First-principles data

cubic TbN (terbium mononitride) (Fm3̄m, no. 225); vdW-DF2; formation energy -1.8 eV atom⁻¹ [lab value: formation enthalpy = -332 kJ/mol (rock salt)]
Yb2CdS4 (Fd-3m); vdW-DF3-opt2; average volume per atom 24 A^3/atom [lab value: volume = 24.24 Å³/atom (diffraction)]
1T-zirconium(IV) sulfide; HSE06+D3 (remark: the highest polar mode's); zone-center transverse-optic mode frequency ω_TO 346 cm^-1
triclinic WOF₄ (tungsten oxide tetrafluoride) (P1̄, no. 2); PBE0 (remark: it relaxed far from the starting structure); computed energy gap 7.4 eV
orthorhombic gadolinium scandate; BLYP; m_spin(Gd) 6.79 μB
zabuyelite (Li2CO3) (C2/c), on the r2SCAN+D4 structure; r2SCAN meta-GGA; high-frequency dielectric constant 2.35
V (Im-3m); PBEsol, Reuss's bound at 300 K, on the crystal relaxed again in that; bulk modulus 191 GPa [lab value: bulk modulus = 162 GPa]
pyrite-type osmium ditelluride, HSE06-optimized structure; DD-r2SCANH; computed minimum direct band gap 0.53 eV